GaBN2 (11-20) surface [R3m], t_film = 7.2 Å | HSE06@PBE | ionization potential: 6.00 eV
AlGaIn2N4 (11-20) surface [P3m1], t_film = 8.4 Å | HSE06@PBE | ionization potential: 6.12 eV
Sn3PbO8 (010) surface [Cmmm], t_film = 10.3 Å | r²SCAN+D3(BJ) | ionization potential: 7.49 eV
W3S4Se2 [Cm], 2D sheet, N = 2 layers | PBE+D3(BJ) (remark: doubtful) | ionization potential: 4.62 eV
Li2HOI (001) surface [Pnma], t_film = 6.5 Å | PW91 | ionization potential: 6.02 eV
GaInPAs (11-20) surface [P3m1], t_film = 4.1 Å | HSEsol | ionization potential: 6.05 eV
InGaAlAs3, (100) film, about 8 Å thick ({100} on the underlying tetragonal axes) | PW91 | ionization potential: 5.04 eV
GaInAsSb (11-20) surface [P3m1], t_film = 6.4 Å | DFT-r2SCAN | ionization potential: 5.09 eV
GaInSe2 [R3m], 2D sheet, N = 4 layers | SCAN (remark: doubtful) | ionization potential: 5.06 eV
periclase (magnesia), (110) surface plane, t_film = 7.5 Å | PBEsol+D3(BJ) | ionization potential: 4.33 eV [expt.: MgO (Fm-3m): ionisation energy 6.7 eV (MIES)]
SiGe (11-20) surface [P3m1], H-terminated 6.0 Å slab | RPBE | ionization potential: 4.69 eV
CdZnPF [P-6m2], (11-20) surface, 8.1 Å film | revPBE | ionization potential: 5.03 eV
LiAlS2 [P3m1], (11-20) surface, 9.4 Å film | DFT-PBEsol | ionization potential: 6.00 eV
AlGaAs2 [P-4m2], (100) surface, 18.3 Å film | DFT (LDA) | ionization potential: 5.18 eV
zinc telluride (110) surface [F-43m], t_film = 4.4 Å | HSE06@PBE | ionization potential: 5.90 eV [expt.: ionisation energy 5.75 eV ((110) face)]
quartz (silicon dioxide) [P3_221], (0001) surface plane, t_film = 9.1 Å | r²SCAN+rVV10 | ionization potential: 8.70 eV [expt.: SiO2 (amorphous): ionisation energy 9.4 eV]
InBP2 (11-20) surface [R3m], t_film = 7.3 Å | r²SCAN+SOC | ionization potential: 5.15 eV
PdTiSi2 (010) surface [Pmc2_1], t_film = 4.8 Å | DFT-r2SCAN | ionization potential: 4.74 eV
MoWSe4 [C2/m], 2D sheet, N = 3 layers | rev-vdW-DF2 | ionization potential: 5.11 eV
zinc germanium nitride (11-20) surface [R3m], t_film = 8.1 Å | DFT-PBE | ionization potential: 5.49 eV
BiSnSbTe4 [R3m], 2D sheet, 1-layer slab | rev-vdW-DF2 | ionization potential: 5.24 eV
Sn4PbSe5 (110) surface [I4/mmm], t_film = 12.0 Å | DFT-PBEsol | ionization potential: 4.09 eV
cubic gallium(III) arsenide (110) surface, t_film = 10.2 Å | HSE06@PBE | ionization potential: 5.28 eV [expt.: ionisation energy 5.47 eV (single crystal, (110) face, cleaved surface, photoelectric yield spectra)]
Sn4SSe7, 2D sheet | DFT-HSE06 (remark: doubtful) | ionization potential: 6.64 eV